Calculated properties

Compound, Space group, Case, Functional, Remark, Result, experiment
chromium hafnium zirconium sulfide (Cr2HfZr2S8), C2/m, -, PBEsol+SOC, -, net spin moment 0.45 μB/atom, -
ScAuSn, P63/mmc, -, PBEsol, -, density of states within about 0.2 eV of the Fermi energy 0.392 states/eV per atom; G_VRH 22.74 GPa; Young's modulus (Voigt–Reuss–Hill average) 63.23 GPa; total-energy difference E − E_P-62m 24.86 meV atom⁻¹; polycrystalline Poisson's ratio ν (Hill average) 0.390; polycrystalline longitudinal elastic wave velocity vl 3.577 km s⁻¹, -
intermetallic Pt4NiCu3, P4/mmm, -1.5% uniaxial strain along [100], PBEsol, -, c 7.179 Å; mass density 16.27 g/cm³; nearest-neighbor distance averaged over all atoms 2.603 Å; shortest Ni nearest-neighbour distance 2.595 Å; distance from nickel to the furthest atom in its first coordination sphere 2.706 Å; mean transverse normal strain 0.645 %, -
thallium tantalum fluoride (TlTaF6), R-3, -, PBEsol, -, K0 3 GPa, -
Co2NiSi2, R3m, -, RPA@PBEsol, doubtful: it includes the strain energy of another functional's geometry, enthalpy of formation -0.27 eV per atom, -
cobalt aluminum silicide (Co5AlSi4), P4/mmm, -, PBEsol, -, enthalpy of formation -0.58 eV per atom, -
AlB4N5, I-4m2, "-1.5% biaxial strain in the (100) plane, other dimensions held", GFN1-xTB (tight binding), doubtful, electron effective mass 2.15 m₀, -
aluminum sulfide (Al2S3), I41md, on the lattice of Al2Se3, evGW0@r2SCAN, -, calculated smallest direct gap 5.208 eV, unstrained Al2S3 (P61): band gap 4.1 eV
chalcopyrite SnCdP2, I-42d, +1.5% biaxial strain in the (001) plane, HSE06, -, mean atomic volume 25.8 Å3/atom, -
hafnium titanium zirconium oxide (HfTiZr2O2), P1, -, MACE-MPA-0 (machine-learned potential), -, enthalpy of formation -1.79 eV per atom, -
H4Hg2As2BrCl, Pmm2, -, MACE-MPA-0+D3(BJ) (machine-learned potential), -, lowest ω_opt(Γ) (< 0 if imaginary) -123.8 cm^-1, -
intermetallic NiCu, Pm-3m, -, r2SCAN+SOC, -, calculated band gap Eg 0.00 eV, -
lithium vanadium oxide (Li3VO4), P2/c, -, SOGGA11, doubtful: it includes the strain energy of another functional's geometry, enthalpy of formation -2.06 eV per atom, -
ScCo5, P6/mmm, -, PBEsol, -, density of states within about 0.2 eV of the Fermi energy 1.503 states/eV per atom; spin polarization ratio near the Fermi energy -73.94 %; maximum spin magnetic moment on a single atom 1.483 Bohr magnetons, -
ScSbS, P4/nmm, -, r2SCAN, -, mean atomic volume 21.8 Å3/atom, -
intermetallic Nb3Mn5Co3Zn, P3m1, -1.5% uniaxial strain along [0001], PBEsol, -, density of states within about 0.4 eV of the Fermi energy 1.171 states/eV per atom; spin polarization ratio near the Fermi energy -2.88 %; maximum spin magnetic moment on a single atom 0.626 Bohr magnetons; strain energy 2.616 meV atom⁻¹; uniaxial tensile stress (negative in compression) -4.336 GPa, -
intermetallic IrCu11, P-62m, -, PBEsol, -, mean atomic volume 11.7 Å3/atom, -
SnMnS3, P21/m, on the lattice of CoMnS3, HSE06, -, maximum spin magnetic moment on a single atom 0.141 Bohr magnetons, -
intermetallic Ni2CuSn, P4/mmm, -, r2SCAN, -, mean atomic volume 12.9 Å3/atom, Ni2CuSn (Fm-3m): volume 13.05 Å³/atom (diffraction)
C10H12N2O8S2, P-1, at 1 GPa, PET-OMAD-S+D3(BJ) (machine-learned potential), -, lowest ω_opt(Γ) (< 0 if imaginary) 46.94 cm^-1, -
CdGa7, Fm-3m, -, TPSS, -, mean atomic volume 18.6 Å3/atom, -
intermetallic OsSn2, I4/mcm, +3% uniaxial strain along [100], PET-MAD-S 1.6 (machine-learned potential), -, strain energy 8.895 meV atom⁻¹; uniaxial tensile stress (negative in compression) 4.889 GPa, -
Pb5Ge3O8, I4mm, -, r2SCAN, -, mean atomic volume 17.8 Å3/atom, -
vanadium molybdenum oxide (V2MoO8), Cmm2, +1.5% uniaxial strain along [100], DD-r2SCANH, -, calculated band gap Eg 2.18 eV, -
silver copper iodide (AgCu2I4), P-42m, "+2% biaxial strain in the (110) plane, other dimensions held", GFN1-xTB (tight binding), -, density of states within about 0.2 eV of the Fermi energy 1.320 states/eV per atom; strain energy 4.355 meV atom⁻¹; direction-averaged in-plane stress σip (positive for tension) 0.881 GPa, -
intermetallic Sc5Au3, P4/mmm, -, HSE06, -, mean atomic volume 21.3 Å3/atom, -
L11 CuPt, R-3m, -, LDA, -, mean atomic volume 13.1 Å3/atom, -
intermetallic Hf3Pd, Pm-3n, -, SOGGA, -, mean atomic volume 19.0 Å3/atom, -
vanadium gallium carbide (V2GaC), R-3m, -, PET-MAD-S 1.6 (machine-learned potential), -, enthalpy of formation -0.57 eV per atom, -
Nb11Mo, Immm, on the lattice of V11Mo, HSE06, doubtful: it relaxed to a cell whose proportions differ from the given one's by over 8%, density of states within about 0.4 eV of the Fermi energy 0.676 states/eV per atom, -
intermetallic Sc4AgNi2Li, R-3m, -, HSE06, -, mean atomic volume 17.6 Å3/atom, -
platinum indium germanide (Pt5InGe), P4/mmm, -, r2SCAN, -, lattice parameter a 3.991 Å; c 7.184 Å; mass density 16.88 g/cm³; nearest-neighbor distance averaged over all atoms 2.604 Å; shortest In nearest-neighbour distance 2.822 Å; distance from indium to the furthest atom in its first coordination sphere 2.867 Å, -